According to HSE06@PBE, monoclinic ordered InGa0.5Al0.5Se3 (space group Cm) has a calculated smallest direct gap of 1.959 eV.
Experiment gives bulk GaP (zincblende, F-43m) a smallest direct gap of 2.89 eV (0 K). At the PBE0@PBE level, the (110) surface of zinc-blende GaP (space group F-43m) (11.7 Å film) shows a calculated smallest direct gap of 3.160 eV.
At the PBEsol level, the (11-20) surface of Ge3Sn (space group P3m1) (8.3 Å film, hydrogen-capped) shows a calculated smallest direct gap of 1.210 eV.
At the PBE0@PBE level, the monoclinic ordered AlP0.75As0.25(0 1 0) surface (space group Cm) (thickness t = 3.9 Å) shows a calculated smallest direct gap of 3.719 eV.
According to HSE06, a 2D slab of monoclinic BiSbSe3 (space group C2/m) (2-layer) has a calculated smallest direct gap of 0.926 eV.
At the HSE06@PBE level, the orthorhombic MgCd2S3(0 1 0) surface (space group Imm2) (thickness t = 18.4 Å) shows a calculated smallest direct gap of 2.829 eV.
At the HSE06 level, the (11-20) surface of LiScS2 (space group R-3m) (7.4 Å film) shows a calculated smallest direct gap of 3.086 eV.
At the LDA level, antifluorite K2S shows a calculated smallest direct gap of 2.308 eV.
At the PBE level, the tetragonal Al3As2Bi(1 0 0) surface (space group I-4m2) (thickness t = 8.3 Å) shows a calculated smallest direct gap of 0.861 eV.
According to HSE06, a 2D slab of orthorhombic ordered W0.5Mo0.5O3 (space group Amm2) (1 ML) has a calculated smallest direct gap of 1.836 eV.
According to HSE06@PBE, the (110) surface of Rb4HCl3 (space group P4/mmm) (9.7 Å film) has a calculated smallest direct gap of 4.032 eV.
In the lab, GaSe (P63/mmc) shows a smallest direct gap of 1.97 eV (powder, diffuse reflectance). At the PBEsol+D3(BJ) level, β-GaSe (space group P6_3/mmc) shows a calculated smallest direct gap of 0.896 eV.
At the vdW-DF-cx level, TlAlBr4 (space group C2/m) shows a calculated smallest direct gap of 2.964 eV.
At the HSE06@PBE level, trigonal InGaAlP3 (space group P3m1) shows a calculated smallest direct gap of 1.778 eV.
In the lab, In2O3 (Ia-3) shows an optical gap of 3.75 eV (direct, undoped). At the PBE0+D3(BJ) level, the (100) surface of In2O3 (space group C2/m) (12.9 Å film) shows a calculated smallest direct gap of 3.053 eV.
When bulk LiAsSe2 (Cc) is measured, the band gap is 1.11 eV (powder). At the PBE level, the monoclinic LiAsSe2(1 1 0) surface (space group C2/m) (thickness t = 10.8 Å) shows a calculated smallest direct gap of 0.535 eV.
Measurements on MgZn2O3 (alloy, P63mc) find a band gap of 3.99 eV (film, optical transmission). According to HSE06@PBE, orthorhombic MgZn2O3 (space group Imm2) has a calculated smallest direct gap of 3.150 eV.
According to HSE06@PBE, the orthorhombic SnGeSi4(1 0 0) surface (space group Imm2) (H-passivated thin film, t = 4.0 Å) has a calculated smallest direct gap of 2.260 eV.
According to LDA, a 2D slab of trigonal ordered In0.5Ga0.5Se (space group P-3m1) (3-layer) has a calculated smallest direct gap of 0.756 eV.
At the PBE0@PBE level, the (110) surface of Zn3SO2 (space group Cmc21) (5.2 Å film) shows a calculated smallest direct gap of 4.257 eV.
At the HSE06 level, a sheet of GeSb2S2Te2 (space group R3m) (1 layer) shows a calculated smallest direct gap of 1.200 eV.
According to HSE06@PBE, the tetragonal Bi2O2S(1 0 1) surface (space group I4/mmm) (thickness t = 11.1 Å) has a calculated smallest direct gap of 2.523 eV.
According to vdW-DF-C09, the (11-20) surface of Al2PAs (space group P3m1) (11.9 Å film) has a calculated smallest direct gap of 1.681 eV.
At the PBE level, the trigonal BeZnSe2(11-20) surface (space group P3m1) (thickness t = 3.9 Å) shows a calculated smallest direct gap of 3.366 eV.